Calculated properties

PBEsol predicts that the (110) facet of Mg1 O1 (Fm-3m, no. 225) (16.5 Å thick) (remark: doubtful: it includes the strain energy of another functional's geometry) has a surface formation energy of 2.5 J/m^2. As measured, Mg1 O1 (Fm-3m) has a surface energy of 1.2 J/m² (experimental).
rev-vdW-DF2 predicts that a sheet of Cl1 Fe2 P1 (P4mm, no. 99) (4-layer-thick film) (remark: doubtful) has an energy of cleavage of 0.5 J/m^2.
PBEsol predicts that the (0001) surface of β-Sn3N4 (P63/m) (6.9 Å film) has an E_vac − E_VBM of 5.3 eV. In the lab, Sn3N4 (Fd-3m) shows an ionisation energy of 5.9 eV (film).
PBEsol predicts that a neutral missing N atom (v_N) (site 2 of 4) in Ge2 N4 Si1 (Cc, no. 9) (supercell of 28 atoms) (remark: doubtful: the moment doesn't fit the electron count, so bands are partly filled on this k-mesh) has a total spin magnetic moment of the cell of 0.899 μB and a highest spin moment of any atom of 0.077 μB.
SevenNet-l3i5 (machine-learned potential) predicts that monoclinic CoGe has an enthalpy of formation of -0.3 eV atom⁻¹.
PBEsol gives neutral interstitial Ir (Ir_i) in Ir1 Si2 (Fm-3m, no. 225) (supercell of 48 atoms) a density of states within about 0.4 eV of the Fermi energy of 0.317 states/eV per atom.
PBE+rVV10L predicts that an In substitutional on Ge (In_Ge) (4-fold site) in spinel Ge3N4 (1 of 12 replaced) (remark: doubtful: the moment doesn't fit the electron count, so bands are partly filled on this k-mesh) has a total spin magnetic moment of the cell of 0.824 μB and a highest spin moment of any atom of 0.084 μB.
LDA predicts that neutral interstitial O (O_i) in ordered Zr0.5Ti0.5C (R-3m, no. 166) (supercell of 28 atoms) has a density of states within about 0.4 eV of the Fermi energy of 0.188 states/eV per atom.
r2SCAN gives Al1 In1 N4 Sc1 Y1 (Pmm2, no. 25) an enthalpy of formation of -1.2 eV atom⁻¹.
PBE predicts that the (001) facet of tetragonal LaNbO4 (11.7 Å thick) has an E_vac − E_VBM of 6.9 eV.
LDA gives a sheet of 1T-HfSe2 (P-3m1, no. 164) (1-layer) an E_vac − E_VBM of 5.8 eV.
WC predicts that the (010) surface of NbMo (Cmmm) (13.8 Å film) (remark: doubtful: it includes the strain energy of another functional's geometry) has a surface formation energy of 2.7 J/m^2.